r²SCAN run on Ca4CoO5 in P3m1 finished: volume per atom = 13 Å3/atom
r²SCAN run on MoLi2NF5 in P-1 finished: largest site-resolved magnetic moment = 0.75 μ_B, magnetization = 0.00 T, energy advantage of parallel spin alignment over the best alternative arrangement = -62.5 meV per magnetic atom
r2SCAN+U run on Mg2CoMnO4 (magnesium cobalt manganese oxide) in Cmmm finished: largest site-resolved magnetic moment = 4.17 μ_B, magnetization = 0.00 T, energy advantage of parallel spin alignment over the best alternative arrangement = -83 meV per magnetic atom
PBE0 run on AlO2H in Pmn2_1 finished: volume per atom = 7 Å3/atom; vs experimental value: volume 7.05 Å³/atom (diffraction)
HSE run on Tl3SF in Pnma finished: computed smallest direct band-gap energy Eg,dir = 1.31 eV
GGA-PBE run on Th-Pt compound ThPt2 in Pnma finished: density ρ = 16.09 g cm⁻³, energy relative to competing phases = 117 meV per atom, cohesive energy = 6.90 eV per atom, DOS at EF = 0.47 per eV per atom
HSE run on Ag3HgF3 (silver mercury fluoride) in R3m finished: computed smallest direct band-gap energy Eg,dir = 3.05 eV, density ρ = 7.55 g cm⁻³, energy relative to competing phases = -25 meV per atom
r2SCAN+rVV10 run on V2O5 (vanadium oxide) in C2/m finished: volume per atom = 13 Å3/atom; vs experimental value: V2O5 (Pmmn): volume 12.91 Å³/atom (diffraction)
HSE run on Sc2Hf5O13 (scandium hafnium oxide) in P1 finished: computed bandgap energy = 6.0 eV
r²SCAN run on Cs3N3Se in P-42_1m finished: density ρ = 3.58 g cm⁻³, energy relative to competing phases = 27 meV per atom, cohesive energy = 3.34 eV per atom
r2SCAN+rVV10 run on tetragonal InTe in I4/mcm finished: bulk modulus = 25 GPa; vs experimental value: bulk modulus 28.7 GPa (high-pressure diffraction)
GGA-PBE run on K2NH5 in P-1 finished: computed bandgap energy = 3.4 eV
r²SCAN run on Fe2SiS4 in Fd-3m finished: density ρ = 3.65 g cm⁻³, energy relative to competing phases = 93 meV per atom, cohesive energy = 4.23 eV per atom
r2SCAN+U run on NaFe2O4 (sodium iron oxide) in P-1 finished: largest site-resolved magnetic moment = 3.99 μ_B, magnetization = 0.00 T, energy advantage of parallel spin alignment over the best alternative arrangement = -65 meV per magnetic atom
G0W0@r2SCAN run on K-Na-Ca-Sn compound KNaCaSn in F-43m, start: r²SCAN finished: lowest direct Eg^QP (G0W0 from r2SCAN) = 1.64 eV, offset of the smallest direct gap above the band gap in G0W0 starting from r2SCAN = 0.24 eV
r2SCAN+rVV10 run on MgVO2 (magnesium vanadium oxide) in P-3m1 finished: formation energy = -2.6 eV per atom
HSE run on chalcopyrite ZnSnP2 in I-42d finished: computed smallest direct band-gap energy Eg,dir = 1.68 eV; vs experimental value: band gap 1.45 eV (chalcopyrite)
r2SCAN+U run on Rb7V2Cl11 in C2/m finished: magnetization M = 0.0 μB per atom
r2SCAN+U run on La2CuTiO6 (lanthanum copper titanium oxide) in P2_1/c finished: computed smallest direct band-gap energy Eg,dir = 0.86 eV
r²SCAN run on Lu-Co-Al compound LuCoAl in P3m1 finished: largest site-resolved magnetic moment = 1.54 μ_B, magnetization = 0.25 T, absolute spin polarisation at the Fermi level = 27 %, energy advantage of parallel spin alignment over the best alternative arrangement = 10 meV per magnetic atom
HSE run on Ba2LaTaO6 (barium lanthanum tantalum oxide) in P2_1/c finished: volume per atom = 16 Å3/atom
an optimally tuned hybrid with spin-orbit coupling run on NaSbF6 in R-3 finished: computed bandgap energy = 12.1 eV
PBEsol against the same mixture run on Hf2Zr3N6 (hafnium zirconium nitride) in C2/m, compare: mixture finished: formation energy with respect to competing phases (PBEsol) = 28 meV per atom
r2SCANh run on HfLuSbO6 in P321 finished: formation energy = -3.0 eV per atom
r2SCAN+rVV10 run on CsHgI3 (cesium mercury iodide) in P4/mbm finished: formation energy = -0.9 eV per atom
r2SCAN+rVV10 run on Cs2PdI5Br in Fmm2 finished: density ρ = 5.14 g cm⁻³, energy relative to competing phases = 18 meV per atom, cohesive energy = 2.61 eV per atom
r²SCAN run on FeMoN2 (iron molybdenum nitride) in P6_3/mmc finished: magnetization M = 0.0 μB per atom
GGA-PBE run on Ta4VB5 (tantalum vanadium boride) in Cmcm finished: formation energy = -0.8 eV per atom
GGA-PBE run on MnCoP (manganese cobalt phosphide) in P-62m finished: computed bandgap energy = 0.0 eV
r²SCAN run on BaGdCuTe3 in Cmcm finished: volume per atom = 32 Å3/atom
r²SCAN run on Li5GaO4 (lithium gallium oxide) in P-4m2 finished: magnetization M = 0.0 μB per atom
r²SCAN run on Gd-Hg-Cd compound GdHgCd2 in Cmcm finished: volume per atom = 24 Å3/atom